Calculated properties

With r²SCAN+rVV10, we obtain for Ca2MnO3 [Immm] (remark: doubtful) a reciprocal of the direction-averaged inverse hole effective mass of 5.838 m_e. With AM05, we obtain for Ba4SbAsBr2 [I-4m2] a reciprocal of the direction-averaged inverse hole effective mass of 0.439 m_e. Calculations on pyrite-type SiN2 (ε_biax = +1.2% in the (001) plane) with SCAN+rVV10 (remark: doubtful) yield a reciprocal of the direction-averaged inverse hole effective mass of 0.721 m_e. With optB88-vdW, we obtain for CBr4N2S3 [Pna21] (under an applied pressure of 3 GPa) a reciprocal of the direction-averaged inverse hole effective mass of 2.179 m_e. With DFT-PBEsol, we obtain for kyanite (Al2SiO5) [P-1] (ε_biax = -2.4% in the (100) plane) a reciprocal of the direction-averaged inverse hole effective mass of 2.113 m_e, an E_strain of 14.58 meV per atom and an average of the two in-plane principal stresses (tension taken as positive) of -10.43 GPa. With DFT (LDA), we obtain for CsBaBi [P4/nmm] (under an applied pressure of 3 GPa) a reciprocal of the direction-averaged inverse hole effective mass of 0.602 m_e. With r²SCAN+rVV10, we obtain for C4MnNS5 [C2/c] (under an applied pressure of 4 GPa) a reciprocal of the direction-averaged inverse hole effective mass of 0.988 m_e. With mBJ, we obtain for HgSe [P3221] a reciprocal of the direction-averaged inverse hole effective mass of 1.442 m_e. In experiments on HgSe (zinc blende, F-43m), the hole mass is 0.78 m_e. Calculations on CsTiSe2 [C2/c] (ε_biax = -2% in the (100) plane) with DFT-PBEsol (remark: doubtful: the gap is so narrow that the bands may be inverted) yield a reciprocal of the direction-averaged inverse hole effective mass of 2.845 m_e. With DFT-r2SCAN, we obtain for Cd3Zn2Se2Te3 [Imm2] a reciprocal of the direction-averaged inverse hole effective mass of 0.237 m_e. Calculations on Ba2Bi2O5 [P21/c] (+1.5% uniaxial strain along [010]) with DFT (LDA) yield a reciprocal of the direction-averaged inverse hole effective mass of 1.495 m_e. Calculations on chalcopyrite ZnSiP2 [I-42d] (-0.8% biaxial strain in the (001) plane) with TASK yield a reciprocal of the direction-averaged inverse hole effective mass of 0.336 m_e. As measured, unstrained ZnSiP2 (I-42d) has a hole mass of 0.4 m_e (300 K, Hall effect). Calculations on Y6MoO12 [R-3] with rMS-RPBEl yield a reciprocal of the direction-averaged inverse hole effective mass of 2.208 m_e. Calculations on KVN2 [Fd-3m] with DFT-PBEsol (remark: doubtful) yield a reciprocal of the direction-averaged inverse hole effective mass of 0.257 m_e. Calculations on phenacite-type Ge3N4 (strained +3.6% in shear between [1-100] and [11-20]) with MS0 (remark: doubtful) yield a reciprocal of the direction-averaged inverse hole effective mass of 5.994 m_e. With DFT-PBEsol, we obtain for BaTeCl [C2/m] a reciprocal of the direction-averaged inverse hole effective mass of 0.917 m_e. With MVS, we obtain for Ca3SeTe2 [P-3m1] (on the lattice of Ca3STe2) a reciprocal of the direction-averaged inverse hole effective mass of 0.395 m_e. Calculations on beta-CsPbBr3 (ε_[001] = -2%, uniaxial) with DFT (LDA) yield a reciprocal of the direction-averaged inverse hole effective mass of 0.208 m_e. In the lab, unstrained CsPbBr3 (Pnma) shows a hole mass of 0.24 m_e (single crystal, angle-resolved photoelectron spectroscopy). With rev-vdW-DF2, we obtain for ZrMo2O8 [P-3m1] (at 6 GPa) (remark: doubtful) a reciprocal of the direction-averaged inverse hole effective mass of 2.732 m_e. With DFT-PBEsol, we obtain for Cs3RbK2Sb2 [P3m1] (remark: doubtful: the gap is so narrow that the bands may be inverted) a reciprocal of the direction-averaged inverse hole effective mass of 1.176 m_e. Calculations on Cs2K2ZrSe4 [C222] with DFT-PBEsol (remark: doubtful) yield a reciprocal of the direction-averaged inverse hole effective mass of 4.912 m_e. With rev-vdW-DF2, we obtain for ZrP2O6H2 [P-3m1] (+1.6% biaxial strain in the (0001) plane) a reciprocal of the direction-averaged inverse hole effective mass of 1.921 m_e, an E_strain of 3.914 meV per atom and an average of the two in-plane principal stresses (tension taken as positive) of 3.233 GPa. With r²SCAN+D3(BJ), we obtain for trigonal Se (strained +1.5% in shear between [11-20] and [0001]) (remark: doubtful: it relaxed to a cell whose proportions differ from the given one's by over 8%) a reciprocal of the direction-averaged inverse hole effective mass of 0.359 m_e, a 50th-percentile optical transition energy of 3.393 eV, an E_strain of 0.425 meV per atom and a shearing stress of 0.328 GPa. As measured, unstrained Se (trigonal, P3121) has a hole mass of 1.4 m_e (density-of-states). With vdW-DF2, we obtain for C5H10N2O5 [C2/c] (remark: doubtful) a reciprocal of the direction-averaged inverse hole effective mass of 8.518 m_e.